Calculated properties

Formula & Symmetry & Functional & Result & measured \\
\hline
LaAgF$_4$ & P4/mmm, No. 123 & HSEsol & calculated direct band gap 4.72 eV; ρ$_{calc}$ 5.72 g/cc; energy above the convex hull of competing phases 34 meV/atom & - \\
Sr4ZrO6 & R-3c & HSE & calculated direct band gap 5.22 eV & - \\
AlSiO$_3$ & P-31m, No. 162 & r2SCAN0 & calculated direct band gap 8.37 eV; ρ$_{calc}$ 3.24 g/cc & - \\
CsLiHgTe$_2$ & I-4m2, No. 119 & r2SCAN+rVV10 & calculated direct band gap 1.12 eV & - \\
spinel cadmium aluminum sulfide & Fd-3m, No. 227 & r²SCAN & calculated direct band gap 3.02 eV & CdAl2S4 (tetragonal, I-4): band gap = 4.2 eV (approximate) \\
GeNb2O6 & Cc & r2SCAN+rVV10 & calculated direct band gap 2.11 eV & - \\
Hg$_2$GeF$_6$ & R3m, No. 160 & r2SCAN+rVV10 & calculated direct band gap 2.50 eV & - \\
S12A7 (Sr$_{12}$Al$_{14}$O$_{33}$) & P1, No. 1 & r2SCAN0 & calculated direct band gap 4.99 eV; ρ$_{calc}$ 3.51 g/cc; energy above the convex hull of competing phases 12 meV/atom & - \\
Sr$_2$GaSbO$_6$ & R-3, No. 148 & HSE & calculated direct band gap 3.39 eV; calculated SOC-corrected band gap 3.34 eV; ρ$_{calc}$ 6.32 g/cc; energy above the convex hull of competing phases 13 meV/atom & Sr2GaSbO6 (I4/m): band gap = 3.52 eV (powder, 295 K, diffuse reflectance); Sr2GaSbO6 (tetragonal, I4/m): density = 6.22 g/cm³ \\
LN-type zinc metatitanate & - & r2SCANh & calculated direct band gap 4.30 eV; ρ$_{calc}$ 5.26 g/cc; energy above the convex hull of competing phases 35 meV/atom & ZnTiO3 (R-3): band gap = 3.1 eV, density = 5.16 g/cm³ \\
Cu$_2$MgSiSe$_4$ & I-42m, No. 121 & HSE & calculated direct band gap 2.02 eV; ρ$_{calc}$ 4.62 g/cc; energy above the convex hull of competing phases -14 meV/atom & Cu2MgSiSe4 (orthorhombic, Pmn21): density = 4.676 g/cm³ (single crystal, calculated from X-ray cell) \\
In$_2$AlN$_3$ & Cmc2$_1$, No. 36 & HSE & calculated direct band gap 2.06 eV & - \\
SnSi$_2$Te$_6$ & C2/c, No. 15 & HSE & calculated direct band gap 1.33 eV & - \\
Cu$_2$GeTe$_2$Se & Cmc2$_1$, No. 36 & HSE06+D3 & calculated direct band gap 0.81 eV; ρ$_{calc}$ 6.16 g/cc; energy above the convex hull of competing phases 33 meV/atom & - \\
ilmenite CdSnO3 & R-3 & HSE06+D3 & calculated direct band gap 3.04 eV; ρ$_{calc}$ 7.31 g/cc; energy above the convex hull of competing phases 2 meV/atom & band gap = 3.07 eV (ilmenite); CdSnO3 (perovskite type, Pnma): density = 7.615 g/cm³ (X-ray cell volume) \\
Tl$_3$NbSe$_4$ & I-43m, No. 217 & HSE & calculated direct band gap 2.61 eV & - \\